First-principles data

crystal, symmetry, system, functional, remark, result, experiment
Cr1 Ir7, "Fm3̄m, #225", -, r2SCAN, -, mean density of states in a window of roughly ±0.4 eV centred on EF 0.780 states/eV per atom; near-EF spin polarization 16.27 %; maximum spin magnetic moment on a single atom 2.727 Bohr magnetons, -
Ag1 Ca2, "P6̄2m, #189", -, r²SCAN+SOC, doubtful, mean density of states in a window of roughly ±0.2 eV centred on EF 0.628 states/eV per atom, -
huntite-type YbAl₃B₄O₁₂, -, "neutral point defect V_B (site 1 of 2), 40-atom simulation cell", r2SCAN, -, mean radial shift ⟨Δr⟩ of the defect's first neighbours (negative if inward) -0.006 angstrom; largest host-atom relaxation distance 0.035 angstrom, -
Cd3 S3 Se1 Zn1, "Cm, #8", -, HSE06, -, min. internuclear distance 2.378 angstrom, -
Co5 Fe3, "P4mm, #99", "point defect Mo_Fe (site 1 of 3), on 1 of 12 sublattice sites", r²SCAN+rVV10, doubtful: it includes the strain energy of another functional's geometry, energy of substitution 1.49 eV, -
In7GaAs8, Cmm2, "neutral Ga-on-As antisite (site 1 of 4), 32-atom cell", r²SCAN+rVV10, -, calculated E_gap (HOMO-LUMO) 0.000 eV, -
MgTaN2, I41/amd, "(101) surface, 3.8 Å film", PBEsol, -, surface energy σ 2.66 J/m^2, -
O8 V2 Zn3, "Cmce, #64", "point defect Br_O (4-fold site), on 1 of 16 sublattice sites", HSE06, -, calculated E_gap (HOMO-LUMO) 2.588 eV; net spin magnetic moment per cell 1 Bohr magnetons; maximum spin magnetic moment on a single atom 0.939 Bohr magnetons, -
Ti6RuFe, I4/mmm, "(100) surface, 10.6 Å film", r2SCAN, -, work function 4.17 eV, -
Rh1 Si1 Ta1 (001) surface, "Pnma, #62", d_slab = 10.9 Å, LDA, doubtful: it includes the strain energy of another functional's geometry, surface energy σ 3.24 J/m^2, -
Cs2 Pd1 Se2, "Pbam, #55", -, HSE06, -, D_calc 5.328 g/cc; average nearest-neighbour interatomic distance 2.979 angstrom; lattice parameter along the a axis 7.704 angstrom; unit cell dimension b 11.20 angstrom; lattice parameter c 3.830 angstrom; mean separation ⟨d⟩ between selenium and its 2 closest neighbors 2.502 angstrom, -
TaFe, Pm-3m, -, SCAN+rVV10, -, total magnetic moment per atom 0.50 μB per atom, -
Al5 Co4 Ir1, "Cmmm, #65", -, HISS, -, mean density of states in a window of roughly ±0.2 eV centred on EF 0.206 states/eV per atom, -
B2 Ba1 Ir1 Rh1 (100) surface, "I4̄m2, #119", d_slab = 7.8 Å, r²SCAN+SOC, -, mean density of states in a window of roughly ±0.2 eV centred on EF 0.323 states/eV per atom, -
Ac1 H1 O1 (101̄0) surface, "R3̄m, #166", d_slab = 6.0 Å, HISS, -, calculated electronic band gap 2.77 eV, -
Bi2 Sb1 Se3, "P3̄m1, #164", "neutral point defect Biᵢ, 36 atoms per supercell, pure elements as reference", PBEsol+D3(BJ), doubtful: it includes the strain energy of another functional's geometry, E_form 1.30 eV, -
C2 Hf1 S2 Sc3 (112̄0) surface, "P3m1, #156", d_slab = 8.5 Å, HSE06, -, mean density of states in a window of roughly ±0.2 eV centred on EF 0.194 states/eV per atom, -
Pt6 Ta1 V1, "P4/mmm, #123", "point defect Nb_V, on 1 of 4 sublattice sites", r2SCAN, -, net spin magnetic moment per cell 8.031 Bohr magnetons; maximum spin magnetic moment on a single atom 2.319 Bohr magnetons, -
SrCoAsO6, P312, "(11-20) surface, 7.3 Å film", PBEsol, -, total magnetic moment per atom 0.22 μB per atom, -
Ge1 Sn1, "Cm, #8", "neutral point defect Hᵢ, supercell of 36 atoms, under germanium-rich conditions", LDA, -, E_form 1.00 eV, -
Mg3Zr, P4/mmm, "neutral Zr vacancy, 48-atom cell, Zr-rich", HSE06, doubtful: it includes the strain energy of another functional's geometry, E_form 1.96 eV, -
As2 S1 Sc3 (101̄0) surface, "P3̄m1, #164", d_slab = 6.5 Å, r²SCAN+D3(BJ), -, work function 3.82 eV, -
Ca1 Ni1 Sb2 (100) surface, "P4/nmm, #129", d_slab = 4.3 Å, r2SCAN, -, surface energy σ 0.57 J/m^2, -
Au4 Cu2 Sr3, "C2/m, #12", "neutral point defect V_Cu, 27 atoms per supercell, pure elements as reference", LDA, doubtful: it includes the strain energy of another functional's geometry, E_form 0.30 eV, -
Al1 In1 Zr2, "P4/mmm, #123", -, r2SCAN, -, volume 20.6 Å³/atom, -
F6 Na2 Th1, "P3̄1m, #162", -, HSE06, -, calculated electronic band gap 8.94 eV, -
Al3 Ir1, "P6₃/mmc, #194", "point defect Pt_Ir, 12.5% Pt doping", r2SCAN, -, mean density of states in a window of roughly ±0.4 eV centred on EF 0.215 states/eV per atom, -
Nb1 Rh2 Ta5, "P4̄m2, #115", "neutral point defect Ta_Rh, 32 atoms per supercell, pure elements as reference", PET-OMAD-S (machine-learned potential), -, E_form 1.21 eV, -
Sc1 Zn6 Zr2 (101̄0) surface, "P6/mmm, #191", d_slab = 12.8 Å, r2SCAN, -, average nearest-neighbour interatomic distance 2.627 angstrom; vertical distance between the film's topmost and bottommost nuclei 10.95 angstrom; min. internuclear distance 2.450 angstrom, -
N1 Y5, "R3̄m, #166", -, HSE03, -, mean density of states in a window of roughly ±0.4 eV centred on EF 0.979 states/eV per atom, -
K2HgCl4, C2/m, -, PBEsol, -, volume 28.5 Å³/atom, K2HgCl4 (Pnma): volume 30.60 Å³/atom (diffraction)
Ga4Se3S, Pmn21, "neutral H interstitial, 32-atom cell, from the pure elements", rVV10, -, E_form 1.33 eV, -